With PET-OMat-S (machine-learned potential), we obtain for LiAgSnNi3O8 (space group R3m) a mean atomic volume of 11 Å³/atom.

Calculations on SnGe2SeTe2 (space group P3m1) with GGA-PBE yield a mean atomic volume of 29 Å³/atom.

With r²SCAN, we obtain for ZrTa2C3 (space group P21/m) (under uniaxial strain of +1% in the [001] direction) a mean atomic volume of 12 Å³/atom.

Calculations on In (space group Pm-3m) (at 1 GPa) with GGA-PBEsol yield a mean atomic volume of 26 Å³/atom. Experiment gives In (I4/mmm) at ambient pressure a volume of 25.49 Å³/atom (diffraction).

With LDA, we obtain for MgSnO2 (space group P4mm) (at 6 GPa) a mean atomic volume of 14 Å³/atom.

With GGA-PBE, we obtain for MgZn6Se7 (space group R3m) (under biaxial strain of +0.8% in the (0001) plane) a mean atomic volume of 24 Å³/atom.

With EAM (force field), we obtain for Fe3Co2 (space group Fmmm) (under biaxial strain of +2.25% in the (001) plane) a mean atomic volume of 12 Å³/atom.

With MACE-MPA-0 (machine-learned potential), we obtain for zinc-blende aluminum antimonide (under biaxial strain of -0.8% in the (001) plane) a mean atomic volume of 30 Å³/atom. Measurements on unstrained AlSb (F-43m) find a volume of 28.86 Å³/atom (diffraction).

With GGA-PBEsol, we obtain for W7CrN8 (space group P3m1) a mean atomic volume of 10 Å³/atom.

With r²SCAN+D3(BJ), we obtain for Al2NP (space group Amm2) a mean atomic volume of 17 Å³/atom.

With MACE-MPA-0 (machine-learned potential), we obtain for ordered Rb0.5Li0.5Au (space group P4/mmm) (at 2 GPa) a mean atomic volume of 23 Å³/atom.

Calculations on 14H-silicon carbide (under biaxial strain of -0.75% in the (10-10) plane) with GFN1-xTB (tight binding) yield a mean atomic volume of 11 Å³/atom. In the lab, unstrained SiC (P3m1) shows a volume of 10.35 Å³/atom (diffraction).

Calculations on ordered HgS0.6Se0.4 (space group Cm) with Stillinger-Weber (force field) yield a mean atomic volume of 26 Å³/atom.

With PET-OMat-S (machine-learned potential), we obtain for Ta2WMo2 (space group I4mm) a mean atomic volume of 17 Å³/atom.

With GGA-PBEsol, we obtain for Sr3ZrTi2O9 (space group P-3m1) a mean atomic volume of 13 Å³/atom.

With GGA-PBE, we obtain for TaSi2CGe2 (space group P3m1) a mean atomic volume of 18 Å³/atom.

With GGA-PBE, we obtain for Ta2TiC3 (space group Immm) (under biaxial strain of -0.5% in the (010) plane) a mean atomic volume of 11 Å³/atom.

With GGA-PBEsol, we obtain for PrBi2O4I (space group P4/mmm) (under uniaxial strain of -1% in the [100] direction) a mean atomic volume of 18 Å³/atom. Experiment gives unstrained PrBi2O4I (P4/mmm) a volume of 18.94 Å³/atom (diffraction).

Calculations on Pd2NiCd (space group Pmm2) with LDA yield a mean atomic volume of 14 Å³/atom.

Calculations on CSn2 (space group Imma) with GGA-PBEsol yield a mean atomic volume of 20 Å³/atom.

Calculations on CoAu3AgCd3 (space group P4mm) (under uniaxial strain of -0.8% in the [001] direction) with PET-OMat-S (machine-learned potential) yield a mean atomic volume of 18 Å³/atom.

Calculations on ZrNb2TaSi8 (space group C222) with PET-OMat-S (machine-learned potential) yield a mean atomic volume of 15 Å³/atom.

Calculations on MoTaAs3 (space group C2/m) (under uniaxial strain of +0.5% in the [100] direction) with PET-MAD-S 1.6 (machine-learned potential) yield a mean atomic volume of 19 Å³/atom.

Calculations on Ca3In (space group Fm-3m) with CHGNet 0.3.0 (machine-learned potential) yield a mean atomic volume of 32 Å³/atom.

With LDA, we obtain for Ge2As2Te5 (space group P-3m1) (+1% uniaxial strain along [11-20]) a mean atomic volume of 26 Å³/atom.

Calculations on InAlSb2 (space group R3m) with GGA-PBE yield a mean atomic volume of 33 Å³/atom.

Calculations on Sb2SeTe2 (space group C2/m) with PBE+D3(BJ) yield a mean atomic volume of 29 Å³/atom. In the lab, Sb2SeTe2 (R-3m) shows a volume of 30.32 Å³/atom (302 K, diffraction).

Calculations on Na2CO3 (space group C2/m) with PET-MAD-S 1.6 (machine-learned potential) yield a mean atomic volume of 11 Å³/atom. As measured, Na2CO3 (C2/m) has a volume of 11.56 Å³/atom (295 K, diffraction).

With MACE-MPA-0 (machine-learned potential), we obtain for CoPtNi6Si4 (space group Pm) (under uniaxial strain of +1.6% in the [010] direction) a mean atomic volume of 11 Å³/atom.

With GGA-PBEsol, we obtain for wurtzite zinc oxide (space group P63mc) (under uniaxial strain of -1.5% in the [0001] direction) a mean atomic volume of 12 Å³/atom. In the lab, unstrained ZnO (P63mc) shows a volume of 11.90 Å³/atom (293 K, diffraction).

Calculations on PdNi2 (space group Immm) (under uniaxial strain of -0.75% in the [001] direction) with MACE-MPA-0 (machine-learned potential) yield a mean atomic volume of 13 Å³/atom.

With LDA, we obtain for GaAlAsSb (space group R3m) a mean atomic volume of 25 Å³/atom.